Computed values

formula	symmetry	system	theory	remark	result	measured
AlB2-type zirconium diboride	-	+4.5% shear, axes [0001] and [1-100]	PBEsol	-	wavenumber of the lowest-lying optical phonon at the Brillouin zone centre (negative if imaginary) 424.1 cm⁻¹; λ 0.116; electron mean free path (EMFP) at 300 K 49.12 nm	-
intermetallic Sc3Au2Rh	P4/mmm, no. 123	-	SevenNet-0 (machine-learned potential)	-	volume per atom 19.0 A^3/atom	-
In2AlAs3 (indium aluminum arsenide)	Cmc2_1, no. 36	-	r²SCAN	-	D_calc 5.045 g cm⁻³; ⟨d_NN⟩ 2.516 Å; unit cell dimension a 12.60 Å; cell parameter along the b axis 7.280 Å; cell length c 6.907 Å; As-site bond distance averaged over the first neighbor shell 2.460 Å	-
HgTlAs3O6	R3	-	r2SCAN+rVV10	-	hole effective mass (harmonic mean over directions) 1.366 m_e	-
NaLi2AlF6 (sodium lithium aluminum fluoride)	R-3, no. 148	-	PET-MAD-S 1.6+D3(BJ) (machine-learned potential)	without LO-TO splitting	top zone-centre optical mode 601 cm⁻¹	-
CoIrGe2Si2	R-3m, no. 166	-	r²SCAN	-	volume per atom 14.8 A^3/atom	-
Sn3S5Se	P31m, no. 157	-	HSE06+D3(BJ)	-	ΔH_f -0.59 eV/atom	-
K2CaZn2Te4	C2/m	on the lattice of K2CaCd2Te4	r²SCAN	-	wavenumber of the lowest-lying optical phonon at the Brillouin zone centre (negative if imaginary) 44.06 cm⁻¹; average electronic part of the relative permittivity 5.256; directionally averaged long-wavelength refractive index 2.292	-
NbNiB (niobium nickel boride)	P-62m, no. 189	-	WC	doubtful: the average over energy may be far from the value at the Fermi level itself, and can even change the other way	mean density of states in a window of roughly ±0.2 eV centred on E_F 0.455 states/eV per atom	-
intermetallic SrAg5	F-43m, no. 216	-	PET-OMAD-S (machine-learned potential)	-	volume per atom 20.0 A^3/atom	SrAg5 (P6/mmm): volume 21.29 Å³/atom (diffraction)
Ga5Al3Sb4As4	Amm2	-	PBEsol	-	ΔH_f -0.21 eV/atom	-
Na2LiAsSe4	I-4	-	PBEsol	doubtful	average electronic part of the relative permittivity 6.199; directionally averaged long-wavelength refractive index 2.490	-
silver aluminate (AgAlO2)	Pna2_1, no. 33	+3% uniaxial deformation along [001]	r²SCAN	-	volume per atom 12.8 A^3/atom	unstrained AgAlO2 (Pna21): volume 12.73 Å³/atom (diffraction)
intermetallic VMo2	C2/m, no. 12	-	MS-B86bl	doubtful: it includes the strain energy of another functional's geometry	ΔH_f -0.13 eV/atom	-
KTlLi4Nb2S8	Pm, no. 6	-	PBEsol	-	D_calc 2.795 g cm⁻³; ⟨d_NN⟩ 2.417 Å; unit cell dimension a 5.941 Å; cell parameter along the b axis 7.512 Å; cell length c 9.740 Å; ∠(a, c) of the conventional cell 102.8 degrees	-
Co2ZnGe2 (cobalt zinc germanide)	P-3m1, no. 164	-	PET-OMat-S (machine-learned potential)	-	wavenumber of the lowest-lying optical phonon at the Brillouin zone centre (negative if imaginary) 126.3 cm⁻¹	-
TiVC (titanium vanadium carbide)	R-3m, no. 166	-	PBEsol	-	wavenumber of the lowest-lying optical phonon at the Brillouin zone centre (negative if imaginary) -57.00 cm⁻¹	-
Ag2CdGeS4	I-42m	+2% uniaxial strain along [100]	HSE06	without LO-TO splitting	top zone-centre optical mode 378 cm⁻¹	-
MoHfTaC3	Imm2	-	HSE06	-	computed energy band gap 0.00 eV	-
Be4SeO7	F-43m, no. 216	-	r²SCAN	doubtful	hole effective mass (harmonic mean over directions) 1.456 m_e	-
CdHgZn2S4 (cadmium mercury zinc sulfide)	R3m, no. 160	-	r²SCAN	-	computed minimum direct energy gap 1.050 eV	-
BeZn3S2Se2	Cmm2	-1% biaxial strain in the (001) plane	DD-PBE0	-	computed energy band gap 3.39 eV	-
In2GaAlSbP3	Pm	-	r2SCAN0	-	computed energy band gap 2.02 eV	-
dititanium nitride (Ti2N)	P-3m1, no. 164	-	PBEsol+DMFT	-	largest persistent d-electron local moment in the paramagnet 0.145 μB; largest equal-time local magnetic moment of any d shell 1.540 μB; mass enhancement m*/m 1.190	-
BaPb2SnTe4 (barium lead tin telluride)	P4/mmm, no. 123	-	GW (G₀W₀@r2SCAN)	-	computed minimum direct energy gap 0.896 eV	-
cadmium germanium nitride (CdGeN2)	I-42d, no. 122	-	r²SCAN	-	ΔH_f -0.10 eV/atom	-
anatase (titanium dioxide)	-	+0.75% uniaxial deformation along [100]	HLE17	-	computed minimum direct energy gap 2.469 eV	unstrained TiO2 (anatase, I41/amd): smallest direct gap 3.98 eV (experiment quoted from earlier work)
In5NAs3Sb	R3m, no. 160	-	PBEsol	-	elastic Debye temperature θ_D 212.3 K	-
magnesium metastannate (MgSnO3)	Pnma, no. 62	-	HSE06	-	computed minimum direct energy gap 4.083 eV	-
NbWSSe3	P3m1, no. 156	-	r2SCAN+D3(BJ)	-	wavenumber of the lowest-lying optical phonon at the Brillouin zone centre (negative if imaginary) 23.07 cm⁻¹	-
intermetallic MgHfZn	P4/nmm, no. 129	-	BLYP	-	mean density of states in a window of roughly ±0.2 eV centred on E_F 0.584 states/eV per atom	-
CaLuS2	P4/mmm	-	PBEsol	-	ΔH_f -2.07 eV/atom	-